How well do first-principles methods describe C6H6N4NiS2 (P212121)?

Volume
- calculated, r2SCAN+rVV10: 12.29 Å³/atom
- expt.: 13.13 Å³/atom (293 K, diffraction)